crystal, space group, functional, result, observed
InBr3, C2/m, LAK, lattice parameter a 6.877 angstrom; b lattice parameter 11.877 angstrom; c-axis length 6.767 angstrom; beta 109.25 °, "a = 6.646, b = 11.641, c = 6.633 Å (diffraction, on the paper's own axes)"
Pd2EuSi2, I4/mmm, LAK, lattice parameter a 4.299 angstrom; c-axis length 9.975 angstrom, "a = 4.242, c = 9.88 Å (295 K, synchrotron powder X-ray diffraction)"
monoclinic ZrO2, P21/c, vdW-DF-cx, lattice parameter a 5.115 angstrom; b lattice parameter 5.246 angstrom; c-axis length 5.266 angstrom; beta 99.12 °, "a = 5.151, b = 5.212, c = 5.317 Å (high-resolution neutron powder diffraction, on the paper's own axes)"
Hg2Pt, P4/mmm, HSE06, lattice parameter a 4.759 angstrom; c-axis length 2.956 angstrom, "a = 4.68, c = 2.91 Å"
spinel Cr2FeO4, -, B3LYP, lattice parameter a 8.439 angstrom, a = 8.361 Å (spinel)
orthorhombic CaGeO3 perovskite, -, r2SCAN+D4, lattice parameter a 5.275 angstrom; b lattice parameter 7.432 angstrom; c-axis length 5.249 angstrom, "a = 5.27 Å (single crystal, 295 K, single-crystal XRD, on the paper's own axes)"
B2 MgLa, -, HSE06+D3, lattice parameter a 3.878 angstrom, "a = 3.96 Å (CsCl type, 298 K)"
CoLuC2, Amm2, PBE, lattice parameter a 3.454 angstrom; b lattice parameter 4.476 angstrom; c-axis length 5.937 angstrom, "a = 3.423, b = 4.489, c = 5.992 Å (orthorhombic CeNiC2-type, 298 K, Amm2 setting, single crystal XRD, on the paper's own axes)"
Au2LaGe2, I4/mmm, PBE, lattice parameter a 4.499 angstrom; c-axis length 10.586 angstrom, "a = 4.422, c = 10.45 Å (ThCr2Si2-type tetragonal, 300 K, powder XRD)"
Mo2S3, P21/m, revPBE+D3, lattice parameter a 5.979 angstrom; b lattice parameter 3.142 angstrom; c-axis length 8.450 angstrom; beta 102.24 °, -
Fe2BP3O12, P6_3/m, PBEsol, lattice parameter a 8.056 angstrom; c-axis length 7.439 angstrom, "a = 8.031, c = 7.409 Å (293 K, diffraction)"
chalcopyrite CdSiP2, -, LAK, lattice parameter a 5.769 angstrom; c-axis length 10.533 angstrom, a = 5.678 Å
gamma-CuTi-type AgZr, -, HSE06+D3, lattice parameter a 3.418 angstrom; c-axis length 6.494 angstrom, a = 3.47 Å (TiCu type (B11))
Rh2GdSi2, I4/mmm, revPBE, lattice parameter a 4.091 angstrom; c-axis length 10.107 angstrom, "a = 4.042, c = 9.986 Å (ThCr2Si2-type tetragonal, powder X-ray diffraction)"
Pb3Sc5, P6_3/mcm, PBEsol, lattice parameter a 8.447 angstrom; c-axis length 6.102 angstrom, "a = 8.467, c = 6.158 Å (diffraction)"
Yb, Fm-3m, BLYP, lattice parameter a 5.303 angstrom, "a = 5.46 Å (fcc, 298 K)"
Al4W, Cm, PBE, lattice parameter a 5.279 angstrom; b lattice parameter 17.816 angstrom; c-axis length 5.242 angstrom; beta 100.03 °, -
KInSe2, C2/c, optB88-vdW, lattice parameter a 11.542 angstrom; b lattice parameter 11.525 angstrom; c-axis length 15.643 angstrom; beta 99.86 °, -
Nd10OSe14, I4_1/acd, HSE06, lattice parameter a 15.683 angstrom; c-axis length 20.745 angstrom, "a = 15.598, c = 20.629 Å (293 K, diffraction)"
Ga3Sc5, P6_3/mcm, rVV10, lattice parameter a 8.114 angstrom; c-axis length 5.931 angstrom, "a = 8.067, c = 6.036 Å (Si3Mn5 type)"
B2 IrSc, Pm-3m, HSE06, lattice parameter a 3.205 angstrom, a = 3.205 Å (CsCl type)
rocksalt YbS, -, PBE+D3, lattice parameter a 5.491 angstrom, a = 5.696 Å (cubic)
X2-Y2SiO5, C2/c, PBE, lattice parameter a 14.510 angstrom; b lattice parameter 6.814 angstrom; c-axis length 10.520 angstrom; beta 122.09 °, "a = 14.406, b = 6.728, c = 10.421 Å (diffraction, on the paper's own axes)"
ErAu2, I4/mmm, OFR2, lattice parameter a 3.658 angstrom; c-axis length 8.872 angstrom, "a = 3.662, c = 8.92 Å (MoSi2 type)"
C-type Gd2O3, -, revPBE+D3, lattice parameter a 10.782 angstrom, "a = 10.812 Å (C-rare earth (bixbyite), not the stable form)"
Sn4As3, R-3m, r2SCANh, lattice parameter a 4.092 angstrom; c-axis length 37.050 angstrom, "a = 4.09, c = 36.06 Å (laitakarite type)"
C15 Ir2Ho, -, revTPSS, lattice parameter a 7.471 angstrom, a = 7.503 Å (diffraction)
chalcopyrite GaCuSe2, -, revPBE+D3, lattice parameter a 5.570 angstrom; c-axis length 11.036 angstrom, "a = 5.618, c = 11.01 Å (chalcopyrite, 298 K)"
LaPO4, P2_1/c, optB86b-vdW, lattice parameter a 6.504 angstrom; b lattice parameter 7.086 angstrom; c-axis length 8.292 angstrom; beta 126.52 °, "a = 6.839, b = 7.075, c = 6.508 Å (monazite, P21/n setting, powder XRD, on the paper's own axes)"
Hg3AsS4Cl, P6_3mc, PBE, lattice parameter a 7.560 angstrom; c-axis length 9.982 angstrom, "a = 7.451, c = 9.003 Å (hexagonal)"
triphylite (FeLiPO4), -, B3LYP, lattice parameter a 10.447 angstrom; b lattice parameter 6.037 angstrom; c-axis length 4.725 angstrom, "a = 10.343, b = 6.018, c = 4.701 Å (olivine (triphylite), 300 K, Pnma setting, powder XRD, on the paper's own axes)"
orthorhombic Ni4B3, -, MS2, lattice parameter a 11.840 angstrom; b lattice parameter 2.962 angstrom; c-axis length 6.531 angstrom, "a = 11.954, b = 2.982, c = 6.568 Å (diffraction, on the paper's own axes)"